First-principles data

formula	symmetry	system	theory	remark	highest Γ-point phonon frequency [1/cm]	experimental value
trigonal CrVAs2 (chromium vanadium arsenide)	P-3m1	-	PET-OMat-S (machine-learned potential)	without LO-TO splitting	280	-
WZ indium monoarsenide	-	-	SevenNet-0 (machine-learned potential)	without LO-TO splitting	189	InAs (P63mc): highest zone-centre phonon 217.2 cm⁻¹ (nanostructure, 78 K, Raman scattering)
hexagonal trisodium phosphide	-	-	SevenNet-l3i5 (machine-learned potential)	without LO-TO splitting	222	-
HfNbSi4	F222	-	PET-OMat-S (machine-learned potential)	without LO-TO splitting	386	-
orthorhombic Fe2Pt3CoNi2 intermetallic	Pmm2	-	SevenNet-0 (machine-learned potential)	without LO-TO splitting	198	-
B2 NiAl	Pm-3m	+2% uniaxial strain along [111], other dimensions held	DFT-LDA	without LO-TO splitting	309	-
Pb2AlNbO6	P4/mmm	-1% biaxial strain in the (001) plane	DFT (PBE)	without LO-TO splitting	662	-
rhombohedral Cd2SeTe	R3m	ε_biax = -1% in the (0001) plane	Stillinger-Weber (force field)	without LO-TO splitting	245	-
cubic PbNbO3 (lead niobium oxide)	Pm-3m	-	DFT (PBE)	without LO-TO splitting	507	-
InGa5As2N8	P-42m	-	DFT (PBEsol)	without LO-TO splitting	612	-
tetragonal Si2GeSn	P-4m2	uniaxial [001] strain of -3%	GFN1-xTB (tight binding)	without LO-TO splitting	356	-
tetragonal lutetium orthotantalate	I-4m2	-	MACE-MPA-0+D3(BJ) (machine-learned potential)	without LO-TO splitting	679	-
O1-nickel(IV) oxide	-	ε_biax = -0.75% in the (0001) plane	r2SCAN+rVV10	without LO-TO splitting	691	-
trigonal Cs2HfZrBr6 (cesium hafnium zirconium bromide)	P-3m1	-	PET-OMat-S (machine-learned potential)	without LO-TO splitting	192	-
tetragonal yttrium monoaluminate	I4/mcm	-	DFT (PBE)	without LO-TO splitting	774	-
tetragonal ZrAgZnC2 (zirconium silver zinc carbide)	I-4m2	at p = 6 GPa	DFT (PBE)	without LO-TO splitting	663	-
Hf2VCN2	Immm	-	PET-MAD-S 1.6 (machine-learned potential)	without LO-TO splitting	686	-
tetragonal MgVO2S	P4/mmm	-	MACE-MPA-0 (machine-learned potential)	without LO-TO splitting	528	-
Zn2STe	R3m	-	vdW-DF-cx	without LO-TO splitting	294	-
tetragonal SnSi5 (tin silicide)	I-4m2	in the GeSi5 lattice	PET-MAD-S 1.6 (machine-learned potential)	without LO-TO splitting	537	-
orthorhombic hafnium titanate	P21212	sheared by +4.5% between the [100] and [010] axes	DFT (PBEsol)	without LO-TO splitting	792	-
NiSi2	Fm-3m	-	DFT (PBEsol)	without LO-TO splitting	330	-
titanium(III) nitride	-	uniaxial [001] strain of -3%	DFT (PBEsol)	without LO-TO splitting	631	-
orthorhombic LiPTeO6	Imma	-	DFT (PBEsol)	without LO-TO splitting	1003	-
orthorhombic BaAg2ZrTe4 (barium silver zirconium telluride)	Cmm2	-	PET-OMAD-S (machine-learned potential)	without LO-TO splitting	240	-
tetragonal CaHfO2S	P4/mmm	at p = 3 GPa	DFT (PBE)	without LO-TO splitting	559	-
tetragonal MoWO6 (molybdenum tungsten oxide)	P4/mmm	biaxially strained by +1.5% in the (001) plane, cell otherwise fixed	DFT (PBE)	without LO-TO splitting	894	-
CuAu-ordered copper indium selenide	-	-	PBEsol+D3	without LO-TO splitting	223	CuInSe2 (I-42d): highest zone-centre phonon 212 cm⁻¹ (unpolarised far-infrared reflectivity)
cubic GeSiO4	F-43m	at p = 5 GPa	PET-OMat-S (machine-learned potential)	without LO-TO splitting	1190	-
hexagonal Cu3PAs	P-6m2	-	DFT (PBEsol)	without LO-TO splitting	410	-
tetragonal Ba2TaSnO6 (barium tantalum tin oxide)	P4/mmm	-	SevenNet-0 (machine-learned potential)	without LO-TO splitting	505	-
cubic Ba2CaTeO6	Fm-3m	-	DFT (PBE)	without LO-TO splitting	703	highest zone-centre phonon 748 cm⁻¹ (powder, Raman)